## Cr3Nb4 (P6/mmm, no. 191)
SCAN results
density of states within about 0.4 eV of the Fermi level: 0.947 states/eV per atom

## ZrNb5N6 (P-6m2), neutral Zr vacancy, 48-atom cell
r²SCAN results
density of states within about 0.4 eV of the Fermi level: 0.236 states/eV per atom

## SnO2 (Fd-3m)
r²SCAN results
volume: 14.9 Å³ per atom
experiment: SnO2 (P42/mnm): volume = 11.91 Å³/atom (diffraction)

## MgS4Zn3 (Cm, no. 8), (010) face, 7.7 Å film
r²SCAN results
ionization potential: 6.51 eV

## Nb4SiZn (P4/mcc, no. 124)
HSE06 results
density of states within about 0.4 eV of the Fermi level: 0.538 states/eV per atom

## O2Sr (Immm, no. 71), (100) face, 10.5 Å film
PBEsol results
surface energy: 0.84 J/m²

## Pb2Se3Sn (P2/m, no. 10), I incorporated on the Se sublattice (site 3 of 4), 1 in 12
HSE06 results
calculated gap between filled and empty levels: 0.000 eV

## H2LiN, Ni incorporated on the Li sublattice in a sheet, 12.5% Ni
v2-sregTM results
net spin moment of the cell: 1 μB
largest spin moment on one atom: 0.899 μB

## Cu2I3Rb (Pnma, no. 62), Tl incorporated on the Rb sublattice, 1 in 8
vdW-DF2 results
remark: doubtful: it includes the strain energy of another functional's geometry
substitution energy: 1.90 eV

## Fe5Ge (P-3m1, no. 164), (11-20) face, 8.0 Å film
SOGGA results
work function: 4.85 eV

## Cl6KV (F-43m, no. 216), neutral K vacancy, 32-atom cell
PBEsol results
calculated widest gap near the Fermi level: 0.697 eV
calculated gap between filled and empty levels: 0.000 eV

## EuCdSn (P63mc)
PBEsol results
calculated band gap: 0.00 eV

## CdAl2SnO6 (R3), neutral Cd-on-Al antisite (site 1 of 2), 40-atom cell, from the pure elements
HSE06 results
remark: doubtful: it includes the strain energy of another functional's geometry
defect formation energy: 8.62 eV

## MoN2V (P-6m2, no. 187), (11-20) face, 8.4 Å film
r²SCAN results
density of states within about 0.2 eV of the Fermi level: 0.415 states/eV per atom

## GaIn2N5Sc2 (C2/m, no. 12)
r2SCAN+rVV10 results
energy of formation: -0.91 eV per atom

## HKSn (P21/m, no. 11), (010) face, 13.7 Å film
r²SCAN results
surface energy: 0.47 J/m²

## Ge3Ni2O8 (C2/m, no. 12), (100) face, 14.1 Å film
r²SCAN results
largest spin moment on one atom: 1.681 μB

## Al4Ba2Ga3Ge (P-4m2, no. 115)
r²SCAN results
density of states within about 0.4 eV of the Fermi level: 0.242 states/eV per atom

## ScSi2 (C2/c, no. 15)
r²SCAN results
lattice constant a: 5.219 Å
lattice constant b: 5.221 Å
lattice constant c: 15.11 Å

## ZrSn3S8 (P3m1), Al substituting for Sn (site 1 of 3), 1 in 9
r2SCAN+D3(BJ) results
lattice constant a: 3.656 Å
lattice constant c: 23.18 Å
mean distance from the doped site to its 6 nearest neighbours: 2.447 Å
change in volume per atom: -2.889 %

## HfMo2O8 (P-3m1), sheet, 1 layer
LDA results
calculated band gap: 3.41 eV

## AuPt2Zn7 (P3m1, no. 156), (11-20) face, 6.4 Å film
HSE06 results
calculated band gap: 0.00 eV

## BaCaY4O8 (F-43m)
SCAN0 results
calculated band gap: 6.23 eV

## Heusler GeLiNi2, Cu incorporated on the Ni sublattice, 1 in 16
HSE06 results
density of states within about 0.4 eV of the Fermi level: 0.413 states/eV per atom

## Br6GeSbTl (P312, no. 149)
PET-OMat-S (machine-learned potential) results
lowest optical phonon at the zone centre (negative if imaginary): -33.00 cm⁻¹

## IrO2 (P42/mnm)
HISS results
density of states within about 0.4 eV of the Fermi level: 0.364 states/eV per atom

## KO4S (P-1, no. 2)
DD-r2SCANH results
calculated widest gap near the Fermi level: 9.709 eV
calculated gap between filled and empty levels: 9.709 eV

## Al2CV3 (P4132, no. 213), Cd incorporated on the Al sublattice, 1 in 8
LDA results
density of states within about 0.4 eV of the Fermi level: 0.548 states/eV per atom

## Ta3NbO10 (P1), neutral O vacancy (site 8 of 10), 28-atom cell, from the pure elements
HSE06 results
defect formation energy: 6.39 eV

## TiNi2Al (Fm-3m), Pb substituting for Al, 1 in 8
r2SCAN+rVV10 results
density of states within about 0.4 eV of the Fermi level: 0.716 states/eV per atom

## Mo2NiRu (I4/mmm, no. 139), (100) face, 7.6 Å film
HSE06 results
density of states within about 0.2 eV of the Fermi level: 0.624 states/eV per atom

## B2MoSc (Amm2, no. 38)
r²SCAN results
density of states within about 0.4 eV of the Fermi level: 0.358 states/eV per atom